DFT results

With LDA, we obtain for a 2D form of ordered Sn0.5Ge0.5Se (Pmc21) (2 layers thick) (remark: doubtful) a VBM depth below vacuum of 4.74 eV.

Calculations on the (10-10) surface of MgZnO2 (R-3m) (5.2 Å film) with PBEsol yield a VBM depth below vacuum of 4.07 eV.

Calculations on a 2D form of CdI2-type HfS2 (2 layers thick) with PBEsol yield a VBM depth below vacuum of 6.46 eV.

Calculations on the (001) surface plane of scheelite-type HfGeO4 (film thickness 10.4 Å) with HSE06@PBE yield a VBM depth below vacuum of 8.88 eV.

Calculations on a sheet of MnTiI6 (R3) (2 layers) with PBE yield a VBM depth below vacuum of 5.56 eV.

With rSCAN, we obtain for the (111) surface of antifluorite Mg2Ge (Fm-3m) (3.7 Å film) a VBM depth below vacuum of 3.69 eV.

With LDA, we obtain for the (110) surface plane of ZnTe (F-43m) (film thickness 10.9 Å) a VBM depth below vacuum of 5.42 eV. Measurements on it find an ionisation energy of 5.76 eV ((110) face).

With HSE06@PBE, we obtain for the (10-10) surface of wurtzite GaAs (P63mc) (13.9 Å film) a VBM depth below vacuum of 5.22 eV. Experiment gives GaAs (phase not stated) an ionisation energy of 5.47 eV (photothreshold).

Calculations on the (100) surface plane of Bi2O2S (I4/mmm) (film thickness 7.6 Å) with SCAN yield a VBM depth below vacuum of 5.16 eV.

With rev-vdW-DF2, we obtain for a sheet of BN (Fmm2) (4 layers) a VBM depth below vacuum of 5.86 eV.

Calculations on a 2D form of ordered Mg0.5Cd0.5ClBr (Cm) (3 layers thick) with PBEsol+D3(BJ) (remark: doubtful) yield a VBM depth below vacuum of 7.35 eV.

With HSE06+D3(BJ), we obtain for a 2D form of 6H-CdI2 (P-3m1) (4 layers thick) a VBM depth below vacuum of 6.91 eV.

With HSE06@PBE, we obtain for the (10-10) surface of wurtzite ZnO (P63mc) (11.4 Å film) a VBM depth below vacuum of 7.36 eV. Experimentally, it has an ionisation energy of 7.82 eV ((10-10) face).

With PBE+D3, we obtain for the (100) surface plane of cotunnite-type CaH2 (film thickness 5.9 Å) a VBM depth below vacuum of 5.73 eV.

With PBE, we obtain for a 2D form of ordered Al0.5In0.25Ga0.25Se (remark: doubtful) a VBM depth below vacuum of 5.92 eV.

Calculations on a 2D form of ordered In0.75Ga0.25Se (Cm) (2 layers thick) with PBE+D3(BJ) (remark: doubtful) yield a VBM depth below vacuum of 5.69 eV.

With HSE06@PBE, we obtain for the (11-20) surface plane of CdHgBeTe3 (P3m1) (film thickness 8.9 Å) a VBM depth below vacuum of 5.61 eV.

Calculations on the (110) surface plane of cubic BP (film thickness 11.3 Å) with PBE yield a VBM depth below vacuum of 5.56 eV.

With PBE, we obtain for a neutral Te-on-Se antisite defect (Te_Se) (next to 1 Bi and 2 Sb) in a sheet of ordered BiSbSe1.5Te1.5 (supercell size: 20 atoms) (remark: doubtful) a VBM depth below vacuum of 5.47 eV.

With HSE06@PBE, we obtain for a 2D form of ordered In0.5Ga0.5Se (P-3m1) (2 layers thick) (remark: doubtful) a VBM depth below vacuum of 6.11 eV.

Calculations on the (100) surface plane of ordered Sn0.5Si0.5O2 (Pmn21) (film thickness 4.4 Å) with r2SCAN yield a VBM depth below vacuum of 7.02 eV.

With PBE+D3, we obtain for the (11-20) surface plane of ordered Ga0.5Al0.5N (P3m1) (film thickness 4.7 Å) a VBM depth below vacuum of 5.44 eV.

With HSE06, we obtain for a 2D form of ordered WSe1.75S0.25 (remark: doubtful) a VBM depth below vacuum of 5.45 eV.

Calculations on the (11-20) surface of KSbO3 (R-3) (10.8 Å film) with PBE yield a VBM depth below vacuum of 6.39 eV.